{"compound": "Rh3Al", "space_group": "Pmmn", "system": "on the lattice of Cu3Al", "method": "vdW-DF", "DOS within ~0.2 eV of E_F [states/eV per atom]": 0.758}
{"compound": "Zn2CdS3", "space_group": "Cmc21", "method": "DFT (PBEsol)", "ΔH_f [eV/atom]": -0.75}
{"compound": "Ti2SiGeO8", "space_group": "I-4m2", "method": "SevenNet-l3i5+D3(BJ) (machine-learned potential)", "arithmetic mean of the Voigt and Reuss shear moduli [GPa]": 80.42, "polycrystalline Young's modulus (Hill) [GPa]": 217.6, "elastic constant C11 [GPa]": 369.4, "elastic constant C12 [GPa]": 162.3, "elastic constant C13 [GPa]": 177.8, "elastic constant C33 [GPa]": 460.6}
{"compound": "tetragonal TiV3Co8", "space_group": "P-4m2, No. 115", "method": "r2SCAN meta-GGA", "average volume per atom [Å^3/atom]": 12.0}
{"compound": "trigonal Mo2TiSiC4", "space_group": "P3m1, No. 156", "method": "DFT (PBEsol)", "B_0 [GPa]": 212}
{"compound": "InGaAlN3", "space_group": "I212121", "method": "MACE-MPA-0 (machine-learned potential)", "remark": "doubtful: a label or description may not fit the structure that was computed", "average volume per atom [Å^3/atom]": 12.5}
{"compound": "NiPtTe10", "space_group": "C2/m", "system": "+2% biaxial strain in the (001) plane", "method": "DFT (PBEsol)", "average volume per atom [Å^3/atom]": 28.2}
{"compound": "monoclinic Ba3Cu6SiGe2", "space_group": "C2/m, No. 12", "system": "under biaxial strain of +2.25% in the (001) plane", "method": "optB88-vdW", "DOS within ~0.4 eV of E_F [states/eV per atom]": 0.409}
{"compound": "orthorhombic CrFeIr2", "space_group": "Pmmm, No. 47", "method": "PBEsol+SOC", "remark": "doubtful", "DOS within ~0.2 eV of E_F [states/eV per atom]": 1.038, "maximum site-projected spin moment [μ_B]": 2.264, "max. abs. orbital moment on a single atom [μ_B]": 0.107}
{"compound": "orthorhombic K2CuC2O6", "space_group": "Fdd2, No. 43", "system": "at 6 GPa", "method": "r2SCAN+D3(BJ)", "maximum site-projected spin moment [μ_B]": 0.666}
{"compound": "tetragonal niobium monoarsenide", "space_group": "I41md, No. 109", "method": "HSE06 hybrid DFT", "calculated electronic band gap [eV]": 0.00, "measured": "band gap = 0 eV (a metal, no gap)"}
{"compound": "monoclinic Ag2Bi2SeS5", "space_group": "Cm, No. 8", "system": "at 3 GPa", "method": "DFT (PBEsol)", "remark": "doubtful: the average over energy may be far from the value at the Fermi level itself, and can even change the other way", "DOS within ~0.2 eV of E_F [states/eV per atom]": 0.422}
{"compound": "tetragonal Ca2MgHg4Ga3", "space_group": "P-4m2, No. 115", "method": "DFT (PBEsol)", "calculated electronic band gap [eV]": 0.00}
{"compound": "AlB2-type molybdenum diboride", "system": "under uniaxial strain of -0.5% in the [1-100] direction", "method": "HISS", "average volume per atom [Å^3/atom]": 8.5, "measured": "unstrained MoB2 (P6/mmm): volume = 8.27 Å³/atom (diffraction)"}
{"compound": "zinc-blende ZnSe", "space_group": "F-43m", "system": "+2.4% shear strain between [110] and [001]", "method": "DD-r2SCANH", "calculated electronic band gap [eV]": 2.52, "measured": "unstrained ZnSe (F-43m): band gap = 2.8 eV (0 K)"}
{"compound": "tetragonal NiCuAsO", "space_group": "P4/nmm, No. 129", "method": "DFT (PBEsol)", "ΔH_f [eV/atom]": -0.31}
{"compound": "orthorhombic Y5ScRh3Pd3", "space_group": "Imm2, No. 44", "method": "DFT-LDA", "DOS within ~0.4 eV of E_F [states/eV per atom]": 0.565}
{"compound": "monoclinic Hf3PtS4Te4", "space_group": "P2/m, No. 10", "method": "r2SCAN+D3(BJ)", "a [Å]": 6.634, "unit cell dimension b [Å]": 3.748, "unit-cell edge length c [Å]": 12.76, "ρ [g/cm³]": 7.170, "mean NN distance [Å]": 2.620, "cell angle beta (conventional cell) [degrees]": 92.30}
{"compound": "Mn4FePtPd4", "space_group": "P4mm", "method": "MACE-MPA-0 (machine-learned potential)", "remark": "not the ground state; doubtful: it relaxed to a cell whose proportions differ from the given one's by over 8%; without LO-TO splitting", "maximum zone-center phonon frequency (no LO-TO splitting) [cm^-1]": 217}
{"compound": "tetragonal UPd2Pb2", "space_group": "I4/mmm, No. 139", "method": "DFT-LDA", "ΔH_f [eV/atom]": 0.22}
{"compound": "monoclinic W2Pt4Ni3", "space_group": "C2/m, No. 12", "method": "HSE06 hybrid DFT", "calculated electronic band gap [eV]": 0.00}
{"compound": "rhombohedral TaNbV2O6", "space_group": "R3, No. 146", "system": "ferromagnetically ordered", "method": "BLYP", "magnetic moment [μB per atom]": 0.40}
{"compound": "rhombohedral perovskite LaCuO3", "method": "vdW-DF-cx", "average volume per atom [Å^3/atom]": 11.5, "measured": "volume = 11.54 Å³/atom (diffraction)"}
{"compound": "BaCaRu2O6", "space_group": "Pmn21", "system": "at 7.5 GPa", "method": "DFT (PBEsol)", "average volume per atom [Å^3/atom]": 11.5}